We ran r2SCAN meta-GGA on BiSAt (space group P21/m) and found that its lattice constant a is 7.395 Å, its lattice constant b is 4.238 Å, its lattice constant c is 7.425 Å, its density is 6.473 g/cm³, its mean distance to the nearest neighbour is 2.878 Å and its β of the conventional cell is 96.03 °.
When ordered Mo<sub>0.75</sub>W<sub>0.25</sub>O<sub>3</sub> (space group P1) is calculated with r2SCAN meta-GGA, the lattice constant a is 5.144 Å, the lattice constant b is 5.276 Å, the lattice constant c is 7.792 Å, the density is 5.211 g/cm³ and the mean distance to the nearest neighbour is 1.759 Å.
When MnP-type PtGe (space group Pnma) (ε<sub>biax</sub> = +0.75% in the (100) plane) is calculated with r2SCAN meta-GGA, the lattice constant a is 5.731 Å, the lattice constant b is 3.745 Å, the lattice constant c is 6.160 Å, the density is 13.45 g/cm³, the mean distance to the nearest neighbour is 2.481 Å and the shortest distance from Ge to its first shell of neighbours is 2.481 Å. In the lab, PtGe (Pnma) shows a = 5.75, b = 3.72, c = 6.11 Å (powder, X-ray diffraction, on the paper's own axes).
When ZrSe<sub>2</sub> (space group R-3m) is calculated with HSE06+D3, the lattice constant a is 3.776 Å, the lattice constant c is 19.46 Å, the density is 5.163 g/cm³, the mean distance to the nearest neighbour is 2.683 Å, the shortest distance from Zr to its first shell of neighbours is 2.683 Å and the longest distance from Zr to its first shell of neighbours is 2.683 Å. Measurements on ZrSe2 (hexagonal, P-3m1) find a density of 5.48 g/cm³.
We ran r2SCAN meta-GGA on Zn<sub>2</sub>SnGeN<sub>4</sub> (space group I-4) (+0.5% strain applied along the [001] axis) and found that its lattice constant a is 4.638 Å, its lattice constant c is 9.212 Å, its density is 6.338 g/cm³, its mean distance to the nearest neighbour is 1.939 Å, its shortest distance from Zn to its first shell of neighbours is 2.036 Å and its longest distance from Zn to its first shell of neighbours is 2.058 Å.
When Ag<sub>2</sub>HgGeS<sub>2</sub>Te<sub>2</sub> (space group C2) (-3% strain applied along the [010] axis) is calculated with r2SCAN meta-GGA, the lattice constant a is 13.56 Å, the lattice constant b is 5.795 Å, the lattice constant c is 6.035 Å, the density is 6.226 g/cm³, the mean distance to the nearest neighbour is 2.459 Å and the shortest distance from Te to its first shell of neighbours is 2.613 Å.
We ran r2SCAN meta-GGA on delafossite YCuO2 (space group R-3m) (-1% biaxial strain in the (11-20) plane) and found that its lattice constant a is 3.514 Å, its lattice constant c is 16.83 Å, its density is 5.059 g/cm³, its mean distance to the nearest neighbour is 1.914 Å, its shortest distance from Y to its first shell of neighbours is 2.265 Å and its longest distance from Y to its first shell of neighbours is 2.279 Å. In the lab, unstrained YCuO2 (delafossite, R-3m) shows a = 3.533, c = 17.136 Å.
We ran r2SCAN meta-GGA on 6H-SiC (space group P63mc) (at 2.5 GPa) and found that its lattice constant a is 3.067 Å, its lattice constant c is 15.05 Å, its density is 3.260 g/cm³, its mean distance to the nearest neighbour is 1.878 Å, its shortest distance from Si to its first shell of neighbours is 1.877 Å and its longest distance from Si to its first shell of neighbours is 1.886 Å. Experiment gives SiC (6H hexagonal, P63mc) at ambient pressure a = 3.081, c = 15.127 Å (300 K, synchrotron powder XRD). Experiment gives SiC (6H, P63mc) at ambient pressure a density of 3.21 g/cm³.
We ran HSE06 hybrid DFT on CaSnO3 (space group Imma) and found that its lattice constant a is 5.640 Å, its lattice constant b is 7.911 Å, its lattice constant c is 5.594 Å, its density is 5.503 g/cm³ and its mean distance to the nearest neighbour is 2.103 Å. As measured, CaSnO3 (perovskite type, Pnma) has a density of 5.572 g/cm³ (X-ray cell volume).
We ran r2SCAN meta-GGA on Nowotny–Juza LiZnAs and found that its lattice constant a is 5.906 Å, its density is 4.747 g/cm³, its mean distance to the nearest neighbour is 2.557 Å and its mean distance from Zn to its 4 nearest neighbours is 2.557 Å. When LiZnAs (F-43m) is measured, a = 5.924 Å (fluorite) and the density is 4.58 g/cm³ (zincblende).
When Cd2SeTe (space group I-42d) (at 1.5 GPa) is calculated with HSE06 hybrid DFT, the lattice constant a is 6.288 Å, the lattice constant c is 12.56 Å, the density is 5.771 g/cm³, the mean distance to the nearest neighbour is 2.684 Å, the shortest distance from Te to its first shell of neighbours is 2.802 Å and the longest distance from Te to its first shell of neighbours is 2.802 Å.
When ordered MgS<sub>0.8</sub>Te<sub>0.2</sub> (space group I-4m2) (ε<sub>biax</sub> = +1% in the (001) plane) is calculated with r2SCAN meta-GGA, the lattice constant a is 4.182 Å, the lattice constant c is 28.27 Å, the density is 2.535 g/cm³, the mean distance to the nearest neighbour is 2.501 Å, the shortest distance from S to its first shell of neighbours is 2.471 Å and the longest distance from S to its first shell of neighbours is 2.486 Å.
We ran r2SCAN meta-GGA on NaBeSb (space group P6<sub>3</sub>/mmc) and found that its lattice constant a is 4.159 Å, its lattice constant c is 9.271 Å, its density is 3.676 g/cm³ and its mean distance to the nearest neighbour is 2.713 Å. Experiment gives NaBeSb (P63/mmc) a = 4.144, c = 9.32 Å (diffraction) and a density of 3.71 g/cm³ (Ni2In type, directly measured density).
We ran r²SCAN+rVV10 on GeSbTe<sub>3</sub> (space group R3m) (-0.8% strain applied along the [1-100] axis) and found that its lattice constant a is 4.072 Å, its lattice constant c is 31.33 Å, its density is 6.357 g/cm³, its mean distance to the nearest neighbour is 2.916 Å, its shortest distance from Te to its first shell of neighbours is 2.784 Å and its longest distance from Te to its first shell of neighbours is 3.121 Å.
We ran r2SCAN meta-GGA on Cd<sub>3</sub>Hg<sub>3</sub>Se<sub>2</sub>Te<sub>4</sub> (space group Cm) and found that its lattice constant a is 16.82 Å, its lattice constant b is 4.548 Å, its lattice constant c is 10.81 Å, its density is 6.705 g/cm³, its mean distance to the nearest neighbour is 2.741 Å and its β of the conventional cell is 105.7 °.
We ran r2SCAN meta-GGA on γ′-Ni<sub>3</sub>Al and found that its lattice constant a is 3.526 Å, its density is 7.691 g/cm³, its mean distance to the nearest neighbour is 2.493 Å, its shortest distance from Ni to its first shell of neighbours is 2.493 Å and its longest distance from Ni to its first shell of neighbours is 2.493 Å. In experiments on Ni3Al (Pm-3m), a = 3.56 Å and the density is 7.5 g/cm³.
We ran HSE06 hybrid DFT on LaMnSbO<sub>6</sub> (space group P312) and found that its lattice constant a is 5.112 Å, its lattice constant c is 5.216 Å, its density is 5.791 g/cm³ and its mean distance to the nearest neighbour is 1.968 Å.
When chalcopyrite ZnSiAs<sub>2</sub> (under 1.5 GPa pressure) is calculated with GGA-PBEsol, the lattice constant a is 5.559 Å, the lattice constant c is 10.86 Å, the density is 4.815 g/cm³, the mean distance to the nearest neighbour is 2.373 Å, the shortest distance from As to its first shell of neighbours is 2.357 Å and the longest distance from As to its first shell of neighbours is 2.421 Å. In the lab, ZnSiAs2 (I-42d) at ambient pressure shows a = 5.61, c = 10.88 Å. In the lab, ZnSiAs2 (chalcopyrite, I-42d) at ambient pressure shows a density of 4.7 g/cm³.
When Cl<sub>3</sub>F (space group Cmc2<sub>1</sub>) (under 4 GPa pressure) is calculated with HSE06+D3, the lattice constant a is 6.111 Å, the lattice constant b is 7.695 Å, the lattice constant c is 6.917 Å, the density is 2.560 g/cm³, the mean distance to the nearest neighbour is 1.823 Å and the shortest distance from Cl to its first shell of neighbours is 1.678 Å.
When As<sub>2</sub>Se<sub>3</sub> (space group P-3m1) (under 1 GPa pressure) is calculated with HSE06+D3, the lattice constant a is 3.718 Å, the lattice constant c is 9.407 Å, the density is 5.701 g/cm³, the mean distance to the nearest neighbour is 2.623 Å, the shortest distance from Se to its first shell of neighbours is 2.589 Å and the longest distance from Se to its first shell of neighbours is 2.761 Å. In experiments on As2Se3 (monoclinic, P21/c) at ambient pressure, the density is 4.85 g/cm³ (single crystal, 293 K).
We ran r2SCAN meta-GGA on CuAl2-type FeSn<sub>2</sub> (remark: not the ground state) and found that its lattice constant a is 6.605 Å, its lattice constant c is 5.315 Å, its density is 8.400 g/cm³, its mean distance to the nearest neighbour is 2.760 Å and its mean distance from Fe to its 10 nearest neighbours is 2.781 Å. In experiments on it, a = 6.5, c = 5.31 Å (CuAl2 type, X-ray diffraction).
When Y<sub>2</sub>C<sub>3</sub>N<sub>6</sub> (space group C2/m) (ε<sub>biax</sub> = -1.5% in the (001) plane) is calculated with HSE06 hybrid DFT, the lattice constant a is 14.08 Å, the lattice constant b is 3.735 Å, the lattice constant c is 5.225 Å, the density is 3.616 g/cm³, the mean distance to the nearest neighbour is 1.419 Å and the shortest distance from C to its first shell of neighbours is 1.200 Å.
We ran r2SCAN meta-GGA on Cu<sub>2</sub>CdGeTe<sub>4</sub> (space group I-42m) (-1.6% strain applied along the [001] axis) and found that its lattice constant a is 6.219 Å, its lattice constant c is 11.80 Å, its density is 5.983 g/cm³, its mean distance to the nearest neighbour is 2.611 Å, its shortest distance from Cu to its first shell of neighbours is 2.569 Å and its longest distance from Cu to its first shell of neighbours is 2.569 Å. Measurements on unstrained Cu2CdGeTe4 (tetragonal, I-42m) find a = 6.14 Å (XRD) and a density of 6.05 g/cm³.
We ran r2SCAN meta-GGA on GeSi<sub>5</sub> (space group P3m1) and found that its lattice constant a is 3.871 Å, its lattice constant c is 9.477 Å, its density is 2.877 g/cm³, its mean distance to the nearest neighbour is 2.360 Å, its shortest distance from Si to its first shell of neighbours is 2.349 Å and its longest distance from Si to its first shell of neighbours is 2.403 Å.